DFT results

According to r2SCAN meta-GGA, NaBC₇ in Pmm2 has a modulus of rigidity of 82 GPa and a Young's modulus of 200 GPa. According to r2SCAN meta-GGA, LiAgHgGeS₄ in Pc has a modulus of rigidity of 17 GPa and a Young's modulus of 45 GPa. At the r2SCAN meta-GGA level, Na₃Sr₂TaO₆ in Fddd shows a modulus of rigidity of 53 GPa and a Young's modulus of 133 GPa. At the r2SCAN meta-GGA level, KPb7Mo8O32 in I-4 shows a modulus of rigidity of 26 GPa and a Young's modulus of 69 GPa. According to r²SCAN+rVV10, cubic ZnSe has a modulus of rigidity of 30 GPa and a Young's modulus of 78 GPa. Experimentally, it has a shear modulus of 29.1 GPa and a Young's modulus of 69 GPa. At the r²SCAN+rVV10 level, Sc₅N₄ in R-3m shows a modulus of rigidity of 89 GPa and a Young's modulus of 225 GPa. At the r2SCAN meta-GGA level, rocksalt YbO shows a modulus of rigidity of 96 GPa and a Young's modulus of 231 GPa. At the r2SCAN meta-GGA level, Ag7ZnGa7TcTe4S12 in P1 shows a modulus of rigidity of 18 GPa and a Young's modulus of 48 GPa. At the r²SCAN+D4 level, Sb₁₆Te₃ in R-3m shows a modulus of rigidity of 24 GPa and a Young's modulus of 60 GPa. According to r2SCAN meta-GGA, Zr₆C₅N in C2/m has a modulus of rigidity of 183 GPa and a Young's modulus of 436 GPa. At the r2SCAN meta-GGA level, Y₃Bi₁₃O₂₄ in R3 shows a modulus of rigidity of 31 GPa and a Young's modulus of 77 GPa. At the r2SCAN meta-GGA level, Ti₉GeS₁₆ in P-3m1 shows a modulus of rigidity of 51 GPa and a Young's modulus of 121 GPa. According to r2SCAN meta-GGA, SiSe2 in I-42d has a modulus of rigidity of 3 GPa and a Young's modulus of 8 GPa. At the r2SCAN meta-GGA level, MgV3Ru4 in Im-3m shows a modulus of rigidity of 119 GPa and a Young's modulus of 306 GPa. At the r2SCAN meta-GGA level, Sc₅As₄Se in Immm shows a modulus of rigidity of 63 GPa and a Young's modulus of 154 GPa. At the r2SCAN meta-GGA level, Pt₂Si₃ in P-4m2 shows a modulus of rigidity of 46 GPa and a Young's modulus of 125 GPa. At the r2SCAN meta-GGA level, Re₇CN₂ in P6₃/mmc shows a modulus of rigidity of 221 GPa and a Young's modulus of 562 GPa. At the r²SCAN+rVV10 level, Cs2CaMgCl6 in Fm-3m shows a modulus of rigidity of 20 GPa and a Young's modulus of 50 GPa. At the r2SCAN meta-GGA level, KHf3TaSb2S12 in P2 shows a modulus of rigidity of 13 GPa and a Young's modulus of 31 GPa. At the r²SCAN+rVV10 level, Cs₅Th₄Ir₁₂Si₈B₄ in Cmmm shows a modulus of rigidity of 17 GPa and a Young's modulus of 42 GPa. At the r²SCAN+rVV10 level, La₂GeSb in P4₂/mmc shows a modulus of rigidity of 22 GPa and a Young's modulus of 58 GPa. At the r2SCAN meta-GGA level, Lu₂Se₃ in P-1 shows a modulus of rigidity of 32 GPa and a Young's modulus of 80 GPa. According to r2SCAN meta-GGA, LaTa₂Ru₃ in P4/mmm has a modulus of rigidity of 74 GPa and a Young's modulus of 194 GPa. According to r2SCAN meta-GGA, NiPd4SnSi in P4/mmm has a modulus of rigidity of 67 GPa and a Young's modulus of 179 GPa. At the r2SCAN meta-GGA level, V48Ga15BC15N in P1 shows a modulus of rigidity of 97 GPa and a Young's modulus of 251 GPa. According to r2SCAN meta-GGA, Ga3AlO6 in R-3 has a modulus of rigidity of 115 GPa and a Young's modulus of 296 GPa. According to r2SCAN meta-GGA, Sc₁₆Ge₁₁Se in P-4 has a modulus of rigidity of 51 GPa and a Young's modulus of 127 GPa. At the r2SCAN meta-GGA level, Ti₁₂SiO₄N₁₂ in I-43m shows a modulus of rigidity of 165 GPa and a Young's modulus of 400 GPa. According to r2SCAN meta-GGA, Fe₅CoGa₂ in Pbam has a modulus of rigidity of 71 GPa and a Young's modulus of 185 GPa. At the r2SCAN meta-GGA level, AgCu₃Al₄O₈ in R-3m shows a modulus of rigidity of 82 GPa and a Young's modulus of 215 GPa. At the r²SCAN+U level, CoAl3O6 in R-3c shows a modulus of rigidity of 166 GPa and a Young's modulus of 411 GPa. At the r2SCAN meta-GGA level, Rb4Nb9O16 in C2/m shows a modulus of rigidity of 64 GPa and a Young's modulus of 164 GPa.